Q: What does DFT (r2SCAN) give for trigonal SrAl$_2$Ge$_2$O$_8$ (P$\bar{3}$)?
A: The total (electronic + ionic) dielectric constant is 6.8.

Q: What does PET-OMat-S (machine-learned potential) give for trigonal ZrTi$_2$Pt$_3$Si$_3$ (P3m1) (-1% biaxial strain in the (0001) plane)?
A: The energy relative to the unstrained structure is 3.234 meV/atom and the mean biaxial stress (tension positive) is -2.960 GPa.

Task: estimate the SevenNet-l3i5 (machine-learned potential) result for tetragonal Ti$_4$Zn (I4/mmm).
Answer: lowest zone-center optical phonon frequency (negative if imaginary) 75.63 cm^-1

Q: What does r2SCAN+D3(BJ)-ATM give for AlB2-type ScB$_2$?
A: The formation energy from the elements is -0.94 eV per atom.
Experiment gives it a formation enthalpy of -63.3 kcal/mol (298 K).

Q: What does PET-MAD-S 1.6 (machine-learned potential) give for NaInZrF6 (P312)?
A: The G$_{VRH}$ is 7.69 GPa, the Hill Young's modulus E$_H$ is 20.98 GPa, the C$_{11}$ is 42.69 GPa, the C$_{12}$ is 30.96 GPa, the C$_{13}$ is 14.20 GPa and the C$_{33}$ is 35.22 GPa.

Q: What does PET-OMat-S (machine-learned potential) give for orthorhombic MoP$_2$ (Cmc2$_1$) (-1.5% uniaxial strain along [100])?
A: The energy relative to the unstrained structure is 2.188 meV/atom and the stress along the uniaxial loading direction (positive for tension) is -3.246 GPa.

Task: estimate the N12 result for rhombohedral ordered PbS$_{0.2}$Se$_{0.6}$Te$_{0.2}$ (R3m) (remark: doubtful).
Answer: conduction-band effective mass 0.14 m_e

Q: What does DFT (PBEsol) give for stannite-type Cu$_2$HgSnSe$_4$ (+1.5% uniaxial strain along [110], other dimensions held)?
A: The energy relative to the unstrained structure is 1.645 meV/atom and the stress along the uniaxial loading direction (positive for tension) is 1.435 GPa.

Q: What does HSE06+D3(BJ) give for rhombohedral Sn$_3$SSe$_5$ (R3) (+2.4% shear strain between [1-100] and [11-20])?
A: The computed VBM–CBM gap is 1.30 eV.
In experiments on unstrained Sn3SSe5 (alloy, P-3m1), the optical gap is 1.41 eV (300 K, piezoreflectance).

Task: estimate the DFT (r2SCAN) result for triclinic ordered Cs$_{0.5}$K$_{0.5}$SbS$_{0.5}$Se$_{1.5}$ (P1) (-2.25% biaxial strain in the (001) plane, other dimensions held) (remark: without LO-TO splitting).
Answer: highest phonon wavenumber at q = 0 (without LO–TO splitting) 323 cm^-1

Task: estimate the TASK result for monoclinic Zn$_4$VPN$_6$ (Cm).
Answer: hole conductivity effective mass (directional harmonic mean) 0.954 m_e

Q: What does DFT (r2SCAN) give for cubic Ca$_6$ZrSe$_8$ (Fm$\bar{3}$m) (-1.2% biaxial strain in the (111) plane)?
A: The lowest zone-center optical phonon frequency (negative if imaginary) is 76.87 cm^-1, the average ε$_∞$ is 5.405 and the n$_{avg}$ (long-wavelength limit, mean over directions) is 2.325.

Task: estimate the DFT (r2SCAN) result for tetragonal BeCdO$_2$ (I$\bar{4}$2d) (-2% uniaxial strain along [100]).
Answer: unit-cell parameter c 7.811 angstrom, theoretical density 6.108 g/cm3, mean nearest-neighbor separation 1.798 angstrom, minimum distance from Cd to its nearest neighbors 2.214 angstrom, maximum first-shell Cd–neighbour separation r$_{max}$ 2.224 angstrom and average transverse strain 0.929 %

Q: What does rev-vdW-DF2 give for trigonal ordered Hf$_{0.75}$Ti$_{0.25}$P (P3m1)?
A: The computed VBM–CBM gap is 0.00 eV.

Task: estimate the hybrid DFT (HSE06) result for cubic CuSi$_2$ (Fm$\bar{3}$m).
Answer: DOS within ~0.2 eV of E$_F$ 0.310 states/eV per atom, average Fermi velocity 12.51 10⁵ m/s, C$_{11}$ 123.5 GPa, C$_{12}$ 103.8 GPa and C$_{44}$ -22.49 GPa

Task: estimate the r2SCAN+SOC result for orthorhombic ordered Ba$_{0.5}$Sr$_{0.5}$InN (Imma).
Answer: formation energy from the elements -0.54 eV per atom

Q: What does DFT (PBEsol) give for tetragonal Zr$_4$AuGe (I422)?
A: The bulk modulus K is 128 GPa.

Q: What does PET-OMat-S+D3(BJ) (machine-learned potential) give for rhombohedral ordered In$_{0.5}$GaAl$_{0.5}$O$_3$ (R$\bar{3}$)?
A: The G$_{VRH}$ is 92.58 GPa, the Hill Young's modulus E$_H$ is 235.5 GPa, the C$_{11}$ is 361.4 GPa, the C$_{12}$ is 141.4 GPa, the C$_{13}$ is 73.76 GPa and the C$_{33}$ is 277.9 GPa.

Task: estimate the DFT (PBEsol) result for tetragonal ordered Sc$_{0.25}$In$_{0.25}$Al$_{0.5}$N (P$\bar{4}$m2) (+1.2% biaxial strain in the (100) plane).
Answer: lowest zone-center optical phonon frequency (negative if imaginary) 115.1 cm^-1, mean phonon thermal conductivity κ$_{ph}$ at a temperature of 300 K 57.46 W/m-K, κ$_L$ (⊥ c, 300 K) 74.68 W/m-K, lattice thermal conductivity in the c direction at room temperature 23.02 W/m-K and isotropic average of the lattice thermal conductivity tensor at room temperature in the absence of isotopic disorder 57.66 W/m-K

Task: estimate the DFT (PBEsol) result for hexagonal ScAgO$_2$ (P6$_3$/mmc) (-1% biaxial strain in the (0001) plane).
Answer: atomic volume 13.3 Å³/atom

Q: What does PBE0-1/3+SOC give for tetragonal HfTi$_2$Pt$_4$P$_4$ (I$\bar{4}$2m)?
A: The atomic volume is 17.8 Å³/atom.

Task: estimate the hybrid DFT (HSE06) result for tetragonal Hf$_2$Ge (I4/mcm).
Answer: atomic volume 19.3 Å³/atom

Task: estimate the DFT (r2SCAN) result for tetragonal TaPb$_2$CGe$_2$ (I$\bar{4}$m2).
Answer: formation energy from the elements 0.98 eV per atom

Task: estimate the DFT (LDA) result for monoclinic ordered CdSnAs$_{0.5}$P$_{1.5}$ (C2).
Answer: G$_{VRH}$ 31.86 GPa, Hill Young's modulus E$_H$ 82.28 GPa, Poisson's ratio from the Hill-averaged bulk and shear moduli 0.291, aggregate compressional wave velocity V$_P$ 4.549 km/s and speed of sound (shear waves, polycrystal) 2.469 km/s

Q: What does SevenNet-l3i5 (machine-learned potential) give for tetragonal CaAlSi (I4$_1$md)?
A: The formation energy from the elements is -0.39 eV per atom.

Task: estimate the BEEF-vdW result for BeZnGe2N4 (I-4).
Answer: lowest zone-center optical phonon frequency (negative if imaginary) 192.4 cm^-1

Task: estimate the rVV10 result for Te4O4Se3S (Cm).
Answer: hole conductivity effective mass (directional harmonic mean) 0.636 m_e, Γ-point frequency of the computational cell's topmost phonon branch 556.7 cm^-1 and energy of mixing ΔE$_{mix}$ (reference states: TeOSe and TeOS, both in space group P21/m) 1.350 meV/atom

Q: What does DFT (PBEsol) give for tetragonal ordered CdS$_{0.5}$Se$_{0.25}$Te$_{0.25}$ (P$\bar{4}$m2)?
A: The bulk modulus K is 53 GPa.

Task: estimate the N12 result for trigonal B$_3$PAsSb (P3m1) (at 4 GPa).
Answer: computed VBM–CBM gap 0.44 eV

Task: estimate the DFT (PBEsol) result for hexagonal MgSn$_5$ (P$\bar{6}$2m) (+1.5% uniaxial strain along [0001]) (remark: without LO-TO splitting).
Answer: highest phonon wavenumber at q = 0 (without LO–TO splitting) 148 cm^-1

Task: estimate the r2SCAN+rVV10 result for Ta6BSi2 (P-62m).
Answer: DOS within ~0.2 eV of E$_F$ 0.960 states/eV per atom

Task: estimate the DFT (r2SCAN) result for cubic Cs$_2$AgGaCl$_6$ (Fm$\bar{3}$m).
Answer: lowest zone-center optical phonon frequency (negative if imaginary) 54.82 cm^-1, mean phonon thermal conductivity κ$_{ph}$ at a temperature of 300 K 0.684 W/m-K and isotropic average of the lattice thermal conductivity tensor at room temperature in the absence of isotopic disorder 0.686 W/m-K